DFT results

compound; symmetry; case; functional; remark; result; lab value
Zn3HgS3Se; P3m1, trigonal; -; Stillinger-Weber (force field); -; elastic constant C44 26.64 GPa; -
K3Cl2Br; I4/mmm, tetragonal; -; PET-OMAD-S (machine-learned potential); -; "elastic constant C44 5.56 GPa; Poisson's ratio (Hill average) 0.276; longitudinal speed of sound in a polycrystal 3.510 km/s; transverse speed of sound in a polycrystal 1.951 km/s; elastic Debye temperature 203.6 K"; -
NaCl-type tin antimonide; -; -; r2SCAN+D3(BJ); -; elastic constant C44 19.74 GPa; -
wurtzite indium monoantimonide; P6_3mc, hexagonal; -; DFT-PBE; doubtful; "elastic constant C44 15.42 GPa; Poisson's ratio (Hill average) 0.283; Vickers hardness (empirical estimate) 2.798 GPa; longitudinal speed of sound in a polycrystal 3.392 km/s; transverse speed of sound in a polycrystal 1.867 km/s; elastic Debye temperature 186.0 K"; "InSb (F-43m): Poisson's ratio = 0.298 (isotropic average of measured elastic constants), Knoop hardness = 220 kgf/mm² (25 g load, orientation-dependent), longitudinal speed of sound = 3.7 km/s, transverse speed of sound = 1.91 km/s (293 K); InSb (zincblende, F-43m): Debye temperature = 208 K (from elastic constants, referred to 0 K)"
Pt5B4; P6_3/mmc, hexagonal; -; PET-OMat-S (machine-learned potential); -; elastic constant C44 55.24 GPa; -
YPbPS; P4/mmm; -; SevenNet-0 (machine-learned potential); -; "elastic constant C44 16.70 GPa; Poisson's ratio (Hill average) 0.315; longitudinal speed of sound in a polycrystal 4.276 km/s; transverse speed of sound in a polycrystal 2.223 km/s; elastic Debye temperature 254.9 K"; -
PtCo3Fe4; P4/mmm, tetragonal; -; EAM (force field); doubtful: it relaxed to a cell whose proportions differ from the given one's by over 8%; elastic constant C44 134.2 GPa; -
MoSiC2; P6_3mc, hexagonal; -; PET-MAD-S 1.6 (machine-learned potential); -; elastic constant C44 72.21 GPa; -
PdCu2AuSn2; I4mm; -; PET-OMat-S (machine-learned potential); -; elastic constant C44 24.27 GPa; -
VMnO3; R-3, rhombohedral; lattice parameters set to MnNiO3 values; SevenNet-0 (machine-learned potential); -; "elastic constant C44 40.41 GPa; Poisson's ratio (Hill average) 0.435; longitudinal speed of sound in a polycrystal 7.823 km/s; transverse speed of sound in a polycrystal 2.658 km/s; elastic Debye temperature 418.6 K"; -
Al2CuNi; P4/mmm, tetragonal; -; SevenNet-0 (machine-learned potential); doubtful: it relaxed to a cell whose proportions differ from the given one's by over 8%; "elastic constant C44 43.73 GPa; Poisson's ratio (Hill average) 0.420; longitudinal speed of sound in a polycrystal 5.683 km/s; transverse speed of sound in a polycrystal 2.114 km/s; elastic Debye temperature 305.4 K"; -
gold (Au); -; -; DFT-PBEsol; -; "elastic constant C44 37.70 GPa; Poisson's ratio (Hill average) 0.430; longitudinal speed of sound in a polycrystal 3.313 km/s; transverse speed of sound in a polycrystal 1.157 km/s; elastic Debye temperature 151.5 K"; C44 = 42 GPa (fcc, 298 K), Poisson's ratio = 0.42 (hard drawn), longitudinal speed of sound = 3240 m/s (293 K, hard-drawn), transverse speed of sound = 1.2 km/s (polycrystal, 295 K), Debye temperature = 165 K (compiled low-temperature limit)
Co3Zr3Ge2Si; P-6, hexagonal; -; MACE-MPA-0 (machine-learned potential); -; elastic constant C44 125.0 GPa; -
HfZrN2; P-6m2; -; PET-OMAD-S (machine-learned potential); -; "elastic constant C44 140.6 GPa; Poisson's ratio (Hill average) 0.237; longitudinal speed of sound in a polycrystal 6.377 km/s; transverse speed of sound in a polycrystal 3.742 km/s; elastic Debye temperature 546.6 K"; -
Hf4MoTa5Si6; P3; -; PET-OMAD-S (machine-learned potential); -; elastic constant C44 58.76 GPa; -
VWN2; P3m1, trigonal; -; MACE-MPA-0 (machine-learned potential); -; elastic constant C44 15.76 GPa; -
Sn2PbCaO6; P4/mmm, tetragonal; -; MACE-MPA-0 (machine-learned potential); -; "elastic constant C44 71.86 GPa; Poisson's ratio (Hill average) 0.270; longitudinal speed of sound in a polycrystal 6.030 km/s; transverse speed of sound in a polycrystal 3.387 km/s; elastic Debye temperature 469.4 K"; -
TaNbC2; P4/mmm; -; SevenNet-0 (machine-learned potential); -; "elastic constant C44 93.49 GPa; Poisson's ratio (Hill average) 0.310; longitudinal speed of sound in a polycrystal 6.676 km/s; transverse speed of sound in a polycrystal 3.505 km/s; elastic Debye temperature 519.4 K"; -
LaN; Fm-3m; on the lattice of HoN; DFT-PBEsol; -; "elastic constant C44 34.18 GPa; Poisson's ratio (Hill average) 0.389; longitudinal speed of sound in a polycrystal 6.468 km/s; transverse speed of sound in a polycrystal 2.757 km/s; elastic Debye temperature 385.4 K"; unstrained LaN (B1, Fm-3m): Debye temperature = 300 K (calorimetric, computed per mole of metal atoms, not per mole of all atoms, low-temperature specific heat)
InGa2SbAs2; P3m1, trigonal; -; PET-OMAD-S (machine-learned potential); -; "elastic constant C44 25.22 GPa; Poisson's ratio (Hill average) 0.290; Vickers hardness (empirical estimate) 3.742 GPa; longitudinal speed of sound in a polycrystal 3.901 km/s; transverse speed of sound in a polycrystal 2.122 km/s; elastic Debye temperature 236.6 K"; -
AlScLa2O6; R-3, rhombohedral; -; SevenNet-0 (machine-learned potential); -; "elastic constant C44 35.75 GPa; Poisson's ratio (Hill average) 0.368; longitudinal speed of sound in a polycrystal 6.041 km/s; transverse speed of sound in a polycrystal 2.762 km/s; elastic Debye temperature 401.3 K"; -
Ga2AsBi; P3m1, trigonal; -; DFT-PBEsol; -; "elastic constant C44 22.49 GPa; Poisson's ratio (Hill average) 0.288; longitudinal speed of sound in a polycrystal 3.670 km/s; transverse speed of sound in a polycrystal 2.002 km/s; elastic Debye temperature 221.2 K"; -
Ga3SbAs2; P3m1, trigonal; -; MACE-MPA-0 (machine-learned potential); -; "elastic constant C44 23.59 GPa; Poisson's ratio (Hill average) 0.282; Vickers hardness (empirical estimate) 3.984 GPa; longitudinal speed of sound in a polycrystal 4.097 km/s; transverse speed of sound in a polycrystal 2.258 km/s; elastic Debye temperature 253.8 K"; -
PtNa2C2; P-3m1, trigonal; -; SevenNet-0 (machine-learned potential); -; "elastic constant C44 7.57 GPa; Poisson's ratio (Hill average) 0.266"; -